Calculated properties

PBEsol+DMFT predicts that Ba₂HfNbO₆ (Fm3̄m) (+2% (111) biaxial strain) has a largest lasting moment of a d shell in the paramagnet of 0.450 μB, a largest instantaneous moment of a d shell of 1.483 μB and a mass enhancement of the quasiparticles of 1.514.
PBEsol gives Ca₂LaBiO₆ (C2/m) a hole mass (harmonic mean over directions) of 1.508 m_e, a shear modulus (Hill average) of 48.01 GPa, a Young's modulus (Hill average) of 127.2 GPa, a Poisson's ratio (Hill average) of 0.325 and a longitudinal speed of sound in a polycrystal of 5.649 km/s.
r2SCAN gives TaNb₂MoCo₈ (P3m1) a formation energy of -0.07 eV per atom.
PET-OMat-S (machine-learned potential) predicts that Ba₅Mg (C2/m) has a lowest optical phonon at the zone centre (negative if imaginary) of 35.84 cm⁻¹.
MACE-MPA-0 (machine-learned potential) gives Ti₂ZnGa₃ (Cmmm) (-1.5% strain applied along the [100] axis) an energy relative to the unstrained cell of 1.379 meV/atom and a uniaxial stress, positive in tension of -1.898 GPa.
SevenNet-0 (machine-learned potential) predicts that YTaO₄ (P4̄m2) has a volume of 11.6 Å³ per atom. In the lab, YTaO4 (P2/c) shows a volume of 12.22 Å³/atom (diffraction).
LDA predicts that IrSeBr (Pmmn) (at 3 GPa) has a volume of 20.9 Å³ per atom.
PBEsol predicts that U₂BiN₂ (I4/mmm) (+1.6% (001) biaxial strain) has a net magnetic moment of 0.60 μB per atom.
PBEsol predicts that ordered Mg₀.₁₂₅Hg₀.₅Zn₀.₃₇₅S (P3m1) has a volume of 22.7 Å³ per atom.
HSE06 gives K₂CaSnSe₄ (P2/m) a volume of 28.8 Å³ per atom.
HSE06+D3(BJ) predicts that HfTa₂S₂Se₄ (P3m1) (remark: doubtful: it includes the strain energy of another functional's geometry) has a formation energy of -1.13 eV per atom.
r2SCAN predicts that Ta2AlC MAX phase (P63/mmc) has a volume of 14.3 Å³ per atom.
GW (G0W0@r²SCAN) predicts that Pb2Zn3Se3Te2 (R3m) (at 1 GPa) has a calculated smallest direct gap of 1.570 eV.
PBEsol predicts that ordered Al₀.₅Ga₀.₅B₂ (Immm) has a volume of 9.0 Å³ per atom.
PBEsol predicts that La₄Al₂O (I4/mmm) (using the La₄In₂O cell parameters) has a calculated band gap of 0.00 eV.
PET-OMat-S (machine-learned potential) gives Nb3Cr3Ge2 (R32) a shear modulus (Hill average) of 76.81 GPa, a Young's modulus (Hill average) of 202.4 GPa, an elastic constant C11 of 287.2 GPa, an elastic constant C12 of 142.3 GPa, an elastic constant C13 of 130.4 GPa and an elastic constant C33 of 286.3 GPa.